Simulation summary

We ran DFT (r2SCAN) on ZrFe (space group Cmcm) and found that its maximum on-site magnetic moment is 2.45 Bohr magnetons, its magnetization is 0.00 T, its unsigned degree of spin polarisation at E_F is 0.00 % and its min(E_non-FM) − E_FM is -31 meV per magnetic atom. We ran DFT (r2SCAN) on rhombohedral HgVO3 (space group R-3c, no. 167) and found that its maximum on-site magnetic moment is 0.87 Bohr magnetons, its magnetization is 0.21 T, its unsigned degree of spin polarisation at E_F is 100 % and its min(E_non-FM) − E_FM is 27 meV per magnetic atom. We ran r2SCAN+U on rhombohedral Cu3NiO6 (space group R-3, no. 148) and found that its maximum on-site magnetic moment is 0.85 Bohr magnetons, its magnetization is 0.00 T, its unsigned degree of spin polarisation at E_F is 0.00 % and its min(E_non-FM) − E_FM is -117 meV per magnetic atom. We ran DFT (r2SCAN) on NaSc3Ti5V6N15 (space group C2) and found that its maximum on-site magnetic moment is 1.47 Bohr magnetons, its magnetization is 0.00 T and its unsigned degree of spin polarisation at E_F is 0.00 %. When monoclinic Nb2VO7 (space group P2_1/c, no. 14) is calculated with r2SCAN+U+rVV10, the maximum on-site magnetic moment is 0.75 Bohr magnetons, the magnetization is 0.00 T and the min(E_non-FM) − E_FM is -7 meV per magnetic atom. We ran DFT (r2SCAN) on Ga2IrO5 (space group P2/m) (remark: the magnetic order is undecided) and found that its maximum on-site magnetic moment is 0.49 Bohr magnetons, its magnetization is 0.03 T, its unsigned degree of spin polarisation at E_F is 12 % and its min(E_non-FM) − E_FM is -3 meV per magnetic atom. When orthorhombic MnFe3In3GaO12 (space group Cmcm, no. 63) is calculated with r2SCAN+U, the maximum on-site magnetic moment is 3.85 Bohr magnetons, the magnetization is 0.00 T and the min(E_non-FM) − E_FM is -125 meV per magnetic atom. We ran r2SCAN+rVV10 on Co2PtS3 (space group P-3m1) and found that its maximum on-site magnetic moment is 1.53 Bohr magnetons, its magnetization is 0.01 T, its unsigned degree of spin polarisation at E_F is 10 % and its min(E_non-FM) − E_FM is -15 meV per magnetic atom. We ran r2SCAN+U on orthorhombic nickelous chloride (space group Pbcn, no. 60) and found that its maximum on-site magnetic moment is 1.67 Bohr magnetons, its magnetization is 0.00 T and its min(E_non-FM) − E_FM is -37.4 meV per magnetic atom. Measurements on NiCl2 (R-3m) find an ordered moment of 2.11 μB (for Ni). We ran r2SCAN+U+rVV10 on triclinic CaCu4O6 (space group P-1, no. 2) and found that its maximum on-site magnetic moment is 0.59 Bohr magnetons and its magnetization is 0.00 T. When monoclinic Ba2CuCoN2 (space group P2_1/c, no. 14) is calculated with DFT (r2SCAN), the maximum on-site magnetic moment is 1.44 Bohr magnetons, the magnetization is 0.00 T and the min(E_non-FM) − E_FM is -217 meV per magnetic atom. When monoclinic nickel manganite (space group Cm, no. 8) is calculated with r2SCAN+U, the maximum on-site magnetic moment is 3.96 Bohr magnetons, the magnetization is 0.93 T and the min(E_non-FM) − E_FM is -40 meV per magnetic atom. In the lab, NiMn2O4 (Fd-3m) shows a saturation moment per atom of 0.0943 μB (cation distribution parameter y = 0.80). We ran DFT (r2SCAN) on tetragonal ScTiSi (space group I4/mmm, no. 139) and found that its maximum on-site magnetic moment is 0.84 Bohr magnetons, its magnetization is 0.33 T, its unsigned degree of spin polarisation at E_F is 24 % and its min(E_non-FM) − E_FM is 25 meV per magnetic atom. We ran DFT (r2SCAN) on monoclinic BaMnSbSe4 (space group P2_1/c, no. 14) and found that its maximum on-site magnetic moment is 4.23 Bohr magnetons, its magnetization is 0.00 T, its unsigned degree of spin polarisation at E_F is 0.00 % and its min(E_non-FM) − E_FM is -55 meV per magnetic atom. When SrCuScF6 (space group P1) is calculated with DFT (r2SCAN) (remark: the magnetic order is undecided), the maximum on-site magnetic moment is 0.76 Bohr magnetons, the magnetization is 0.04 T, the unsigned degree of spin polarisation at E_F is 2 % and the min(E_non-FM) − E_FM is 0.0 meV per magnetic atom. We ran r2SCANh on triclinic Li31Mg8Mn7N28 (space group P1, no. 1) (remark: the magnetic order is undecided) and found that its maximum on-site magnetic moment is 1.58 Bohr magnetons, its magnetization is 0.19 T and its min(E_non-FM) − E_FM is 2 meV per magnetic atom. When orthorhombic ScCo2Pt (space group Fmmm, no. 69) is calculated with DFT (r2SCAN) (remark: the magnetic order is undecided), the maximum on-site magnetic moment is 2.09 Bohr magnetons, the magnetization is 0.73 T, the unsigned degree of spin polarisation at E_F is 44 % and the min(E_non-FM) − E_FM is 0.0 meV per magnetic atom. We ran DFT (r2SCAN) on NiZrWN4 (space group Pnma) and found that its maximum on-site magnetic moment is 1.48 Bohr magnetons, its magnetization is 0.00 T and its min(E_non-FM) − E_FM is -18 meV per magnetic atom. We ran DFT (r2SCAN) on BaMn2Cr2F12 (space group P-4m2) and found that its maximum on-site magnetic moment is 4.11 Bohr magnetons, its magnetization is 0.72 T and its min(E_non-FM) − E_FM is 2.5 meV per magnetic atom. When Cu2ZnMn(AsO4)2 (space group P21/m) is calculated with r2SCAN+U, the maximum on-site magnetic moment is 4.22 Bohr magnetons, the magnetization is 0.00 T and the min(E_non-FM) − E_FM is -3 meV per magnetic atom. We ran r2SCAN+rVV10 on orthorhombic NdTiTe3 (space group Cmcm, no. 63) (remark: 4f moments left out) and found that its maximum on-site magnetic moment is 1.28 Bohr magnetons, its magnetization is 0.02 T, its unsigned degree of spin polarisation at E_F is 59 % and its min(E_non-FM) − E_FM is -9 meV per magnetic atom. When tetragonal Fe3Si5 (space group P-4n2, no. 118) is calculated with DFT (r2SCAN), the maximum on-site magnetic moment is 0.90 Bohr magnetons, the magnetization is 0.25 T, the unsigned degree of spin polarisation at E_F is 100 % and the min(E_non-FM) − E_FM is 42.1 meV per magnetic atom. When MoFe2Ru3 (space group R-3m) is calculated with DFT (r2SCAN), the maximum on-site magnetic moment is 2.91 Bohr magnetons, the magnetization is 0.39 T, the unsigned degree of spin polarisation at E_F is 28 % and the min(E_non-FM) − E_FM is -74 meV per magnetic atom. We ran DFT (r2SCAN) on monoclinic Cu2MoO6 (space group C2, no. 5) and found that its maximum on-site magnetic moment is 0.62 Bohr magnetons, its magnetization is 0.00 T and its min(E_non-FM) − E_FM is -5 meV per magnetic atom.